formula  space group  system  experimental value  method  remark  result
monoclinic cadmium orthostannate  #12  -  -  HISS+SOC  -  calculated band gap 2.87 eV
L21 HoCu2In  -  manganese replacing copper, 1 out of 16  -  PET-OMat-S (machine-learned potential)  -  substitution energy 0.95 eV
tetragonal La9Ru4In5  #139  magnesium replacing indium (8-fold site), 1 out of 10  -  hybrid DFT (HSE06)  -  substitution energy 1.22 eV
orthorhombic La6Sc3Pd2Ir10Sb9  #21  near pair  -  r2SCAN+SOC  doubtful: it includes the strain energy of another functional's geometry  interaction energy of the pair (negative for attraction) -0.043 eV
Y3NiCu2Al3  P31m  neutral Cu interstitial, 27-atom cell  -  hybrid DFT (HSE06)  -  density of states within about 0.4 eV of the Fermi level 0.483 states/eV per atom
delafossite silver aluminum oxide  #166  selenium replacing oxygen, 1 out of 26  undoped AgAlO2 (3-layer polytype, R-3m): band gap = 3.2 eV (powder, diffuse reflectance)  DFT-PBEsol  doubtful: the cell isn't fully relaxed  calculated widest gap near the Fermi level 1.373 eV; calculated gap between filled and empty levels 1.373 eV
stannite Cu2CdSnTe4  -  molybdenum replacing cadmium, 1 out of 4  -  DFT (r2SCAN)  -  lattice constant a 6.255 Å; lattice constant c 12.31 Å; mean distance from the doped site to its 4 nearest neighbours 2.619 Å; change in volume per atom -0.507 %
rhombohedral Zr3C2  #166  (11-20) facet, thickness t = 5.0 Å  -  DFT (r2SCAN)  -  density of states within about 0.2 eV of the Fermi level 0.706 states/eV per atom
monoclinic FeIr5  #8  (010) facet, thickness t = 6.8 Å  -  HSE12s  -  density of states within about 0.2 eV of the Fermi level 0.550 states/eV per atom; spin polarisation near the Fermi level -4.00 %; largest spin moment on one atom 3.873 μB
MgSc2Ir  P4/mmm  -  -  DFT (r2SCAN)  -  energy of formation -0.62 eV/atom
monoclinic Ni3Cu  #12  (010) facet, thickness t = 6.2 Å  -  DFT-PBEsol  -  calculated band gap 0.00 eV
MgAu8Al2  P-1  neutral Mg interstitial, 33-atom cell  -  WC  -  density of states within about 0.4 eV of the Fermi level 0.225 states/eV per atom